Simulation summary

La2LuYO6 [Pm], neutral O vacancy (next to 1 La, 2 Lu and 1 Y), 30-atom cell / GGA-PBEsol / average displacement of first-nearest-neighbor atoms away from the defect site: 0.004 Å / largest host-atom relaxation distance: 0.096 Å
Zr₂AlN MAX phase / DFT-LDA / density of electronic states g(E) within roughly 0.4 eV on either side of the Fermi level: 0.380 states/eV per atom
ordered Hf₀.₅Zr₀.₅S₂ [C2/m, No. 12], ultrathin sheet, 1-layer-thick film / rev-vdW-DF2 / ionization potential: 6.5 eV
K2PtH4 [I4/mmm] / GGA-PBEsol / length of lattice vector a: 5.696 Å / unit cell dimension c: 7.687 Å / ρ: 3.692 g/cm^3 / average nearest-neighbour interatomic distance: 1.982 Å / shortest nearest-neighbor distance: 1.652 Å
pyrite-type NiS2 [Pa-3], (001) surface, 5.5 Å film / GGA-PBEsol (remark: doubtful) / density of electronic states g(E) within roughly 0.2 eV on either side of the Fermi level: 0.466 states/eV per atom
TaCo₃ [R-3m, No. 166], (0001) slab, 4.1 Å thick / PET-OMat-S (machine-learned potential) / surface energy per unit area: 2.4 J m⁻²
molybdenum diphosphide [Cmc2₁, No. 36] / GGA-PBEsol / formation energy per atom: -0.6 eV atom⁻¹
Cu3VSe4 [P-43m] / GGA-PBE (remark: doubtful) / static dielectric constant: 9
ordered PbS₀.₈Se₀.₂ [R-3m, No. 166], (11-20) slab, 8.4 Å thick / r2SCAN meta-GGA / CBM depth below vacuum: 3.3 eV
rock-salt RbCl [Fm-3m], (001) surface, 6.7 Å film / r2SCAN meta-GGA / average nearest-neighbour interatomic distance: 3.253 Å / geometric slab thickness excluding atomic radii: 3.254 Å / shortest nearest-neighbor distance: 3.253 Å
manganese diboride [P6/mmm, No. 191], neutral C interstitial defect, supercell size: 24 atoms, chemical potential limit: B-rich / PET-OMat-S (machine-learned potential) (remark: not the ground state) / formation enthalpy: 4.6 eV
Ga2TeSe [Cm], sheet, 1 layer / HSE06@PBE / computed lowest direct bandgap: 2.145 eV; vs measured: GaTe0.5Se0.5 (alloy, monoclinic, C2/m): band gap 1.8 eV (nanostructure, photoluminescence)
orthorhombic platinum silicide [Pnma, No. 62] / GGA-PBEsol / average volume per atom: 15 Å³/atom; vs measured: volume 14.79 Å³/atom (diffraction)
BiSb3Te6 [Cm], sheet, 2 layers / DFT-LDA / ionization potential: 4.8 eV
Cu₂Al₃ [P-3m1, No. 164], (10-10) slab, 10.8 Å thick / GGA-PBE / average nearest-neighbour interatomic distance: 2.478 Å / geometric slab thickness excluding atomic radii: 9.649 Å / shortest nearest-neighbor distance: 2.454 Å
MgCdPbO₄ [Imma, No. 74] / PBE+D3(BJ) (remark: doubtful) / density of electronic states g(E) within roughly 0.4 eV on either side of the Fermi level: 0.046 states/eV per atom
KBiF6 [Ia-3], neutral Bi vacancy, 32-atom cell / GGA-PBE / net spin magnetic moment per cell: 5 μB / maximum local spin moment: 0.637 μB
rutile titania, (001) slab, 5.9 Å thick / HSE06 hybrid DFT / CBM depth below vacuum: 3.5 eV; vs measured: TiO2 (rutile, P42/mnm): electron affinity 3.9 eV (approximate)
rhombohedral nickel monosulfide, (11-20) slab, 9.4 Å thick / GGA-PBEsol / electron work function: 5.3 eV
ordered Sn₀.₃₇₅Si₀.₆₂₅ [P-43m, No. 215], neutral Si vacancy defect (next to 1 Si and 3 Sn), 32-atom simulation cell / HSE06 hybrid DFT / computed occupied-unoccupied gap: 0.000 eV
ordered GeS₀.₅Te₀.₅ [Cm, No. 8], (010) slab, 12.1 Å thick / GGA-PBE / average nearest-neighbour interatomic distance: 2.528 Å / geometric slab thickness excluding atomic radii: 10.50 Å / shortest nearest-neighbor distance: 2.376 Å
LaRuSi [P4/nmm] / GGA-PBEsol / density of electronic states g(E) within roughly 0.4 eV on either side of the Fermi level: 0.679 states/eV per atom
ordered BaZr₀.₅Hf₀.₅O₃ [P4/mmm, No. 123], Cl-for-O substitution (next to 1 Hf and 1 Zr), with 8.33% chlorine / GGA-PBEsol / computed widest band gap in the vicinity of the Fermi level: 2.992 eV / computed occupied-unoccupied gap: 0.000 eV
Sr₂TiSnO₆ [P4/mmm, No. 123] / SevenNet-0+D3(BJ) (machine-learned potential) / average volume per atom: 13 Å³/atom